compound, space group, system, theory, remark, result, experimental value
ordered CoGe₀.₅Si₀.₅, P2₁, shear strain of +5.4% between the [010] and [100] directions, PW91, -, strain energy per atom 10.58 meV/atom; shear stress 5.336 GPa, -
Ca-Mg-Co compound CaMg₉Co₂, P6/mmm, "ε_[11̄00] = +1.6%, uniaxial", r2SCAN+rVV10, -, density of states N(E) averaged over approximately E_F ± 0.4 eV 0.698 states/eV per atom, -
Co₃PO₄F₃, R3, -, DFT-PBE, -, atomic volume 14.9 Å^3/atom, -
bismuth gallium nitride BiGa₂N₃, P3m1, -, MACE-MPA-0+D3(BJ) (machine-learned potential), without LO-TO splitting, ω_max(Γ) 665 cm⁻¹, -
zinc tin aluminum oxide ZnSnAl₄O₈, C2/m, biaxially strained by +1.5% in the (001) plane, PET-OMAD-S (machine-learned potential), -, atomic volume 10.7 Å^3/atom, -
KI (potassium iodide), Fm3̄m, -, DFT-r2SCAN, doubtful, polycrystalline longitudinal sound velocity 2.640 km/s; polycrystalline shear wave velocity 1.467 km/s; Θ_D (elastic) 137.6 K, "longitudinal speed of sound = 2.623 km/s, transverse speed of sound = 1.375 km/s (rock salt, single crystal, 300 K, Hill average of single-crystal constants, ultrasonic pulse), Debye temperature = 132 K (rocksalt, calorimetric, low-temperature limit)"
TiSiO₄ (titanium orthosilicate), P2, -, DFT-PBE, -, calculated lowest direct band-gap energy E_dir 4.053 eV, -
Ta4NbCrC4, C2/m, -, PET-OMat-S (machine-learned potential), -, lowest zone-center optical phonon frequency (negative if imaginary) 91.71 cm⁻¹, -
HfVS2Se2, -, sheet, DFT-PBEsol, -, mean NN distance 2.446 angstrom; thickness excluding van der Waals radii 3.166 angstrom; unit cell dimension a 3.443 angstrom; length of lattice vector b 5.995 angstrom; avg. NN distance at the Hf site (6 neighbors) 2.540 angstrom, -
2H-silicon carbide, P6₃mc, initially wurtzite, DFT-PBE, -, energy relative to the P63mc phase 3.54 meV/atom, -
ordered PbS₀.₅Se₀.₅, R3̄m, biaxially strained by +3% in the (112̄0) plane, DFT-HSE06, -, calculated band gap 0.77 eV, "unstrained PbS0.5Se0.5 (alloy, Fm-3m): band gap = 0.33 eV (300 K)"
HfTi7Si8, Pmmm, -, vdW-DF2, -, density of states N(E) averaged over approximately E_F ± 0.4 eV 0.668 states/eV per atom, -